Simulation summary

ordered Zr₀.₅Ti₀.₅Ge₀.₅Si₀.₅S₄ (I4̄m2), at a pressure of 10 GPa by GGA-PBEsol -> cell volume per atom 19.1 Å3/atom
Rh2O3(II)-type Ga₂O₃, (001)-plane biaxial strain: -2.4% by GGA-PBEsol -> cell volume per atom 9.2 Å3/atom; vs experiment: unstrained Ga2O3 (C2/m): volume = 10.44 Å³/atom (273 K, diffraction)
15R-SiC (R3m), (0001)-plane biaxial strain: +0.5% by PET-OMat-S (machine-learned potential) -> cell volume per atom 10.6 Å3/atom; vs experiment: unstrained SiC (P3m1): volume = 10.33 Å³/atom (diffraction)
ordered In₀.₂₅Ga₀.₇₅Te₀.₅Se₀.₅ (P3m1), (0001)-plane biaxial strain: -2.4% by PBE+D4 -> cell volume per atom 27.2 Å3/atom
ordered GeS₀.₅Se₀.₅ (Pmm2) by vdW-DF-C09 -> cell volume per atom 21.7 Å3/atom
Sn2CGe (P63mc) by PET-OMat-S (machine-learned potential) -> cell volume per atom 22.8 Å3/atom
AlPO₄ (I4̄), (001)-plane biaxial strain: -2% by GGA-PBEsol -> cell volume per atom 15.2 Å3/atom; vs experiment: unstrained AlPO4 (I-4): volume = 12.94 Å³/atom (diffraction)
In3GaP4 (P3m1), -1% uniaxial strain along [1-100] by SevenNet-0 (machine-learned potential) -> cell volume per atom 24.9 Å3/atom
Ru4PbSi3 (R3) by GGA-PBEsol -> cell volume per atom 14.4 Å3/atom
Bi₂TiAlO₆ (Fm3̄m) by GGA-PBEsol -> cell volume per atom 11.4 Å3/atom
HfZrS4 (Pmmn) by r²SCAN -> cell volume per atom 20.6 Å3/atom
InGaNAs (R3m), -1.2% biaxial strain in the (0001) plane by PET-MAD-S 1.6 (machine-learned potential) -> cell volume per atom 18.7 Å3/atom
ordered Mg₀.₅Zn₀.₅SnO₃ (R3) by GGA-PBEsol -> cell volume per atom 11.4 Å3/atom
PtCu6 (R-3m) by GFN1-xTB (tight binding) -> cell volume per atom 14.5 Å3/atom
CoCu₃ (Fm3̄m) by r²SCAN -> cell volume per atom 11.6 Å3/atom
WCo₂Al (Fm3̄m), FM by GGA-PBEsol -> cell volume per atom 12.4 Å3/atom